- Ca4SO3 (Pm-3m): PBEsol average volume per atom 16.1 A^3/atom
- cuprite cuprous oxide, +0.5% axial strain in the [001] direction: PBEsol average volume per atom 12.6 A^3/atom; vs experiment: unstrained Cu2O (Pn-3m): volume = 12.97 Å³/atom (diffraction)
- HfV2NbN4 (hafnium vanadium niobium nitride) (P-6m2): PBE average volume per atom 10.0 A^3/atom
- intermetallic Zr2Ni (I4/mcm): PBEsol average volume per atom 17.7 A^3/atom; vs experiment: volume = 18.47 Å³/atom (diffraction)
- NbTaCo6 (P-6m2): PBEsol average volume per atom 11.5 A^3/atom
- zinc-blende beryllium telluride: PET-OMat-S (machine-learned potential) average volume per atom 22.8 A^3/atom
- alpha-zirconium (P63/mmc): r²SCAN average volume per atom 23.5 A^3/atom; vs experiment: volume = 23.28 Å³/atom (diffraction)
- zinc-blende boron phosphide: WC average volume per atom 11.6 A^3/atom; vs experiment: volume = 11.77 Å³/atom (diffraction)
- hcp rhenium, under 7.5 GPa: r²SCAN average volume per atom 14.4 A^3/atom; vs experiment: Re (P63/mmc) at ambient pressure: volume = 14.71 Å³/atom (diffraction)
- intermetallic NaCu2 (P6/mmm): PBEsol average volume per atom 17.4 A^3/atom
- intermetallic MgAg2In (Fm-3m): PBEsol average volume per atom 18.3 A^3/atom
- cadmium telluride: PBE average volume per atom 35.9 A^3/atom; vs experiment: volume = 34.01 Å³/atom (diffraction)
- rock-salt ZrN (Fm-3m), -1% biaxial strain in the (001) plane: PBE average volume per atom 11.9 A^3/atom; vs experiment: unstrained ZrN (Fm-3m): volume = 11.99 Å³/atom (diffraction)
- TaNbN2 (P4/mmm): PBEsol average volume per atom 10.5 A^3/atom
- NaCl-type scandium antimonide: AM05 average volume per atom 24.4 A^3/atom; vs experiment: volume = 25.14 Å³/atom (diffraction)
- CdPbSe2 (cadmium lead selenide) (P-4m2): PBEsol average volume per atom 33.3 A^3/atom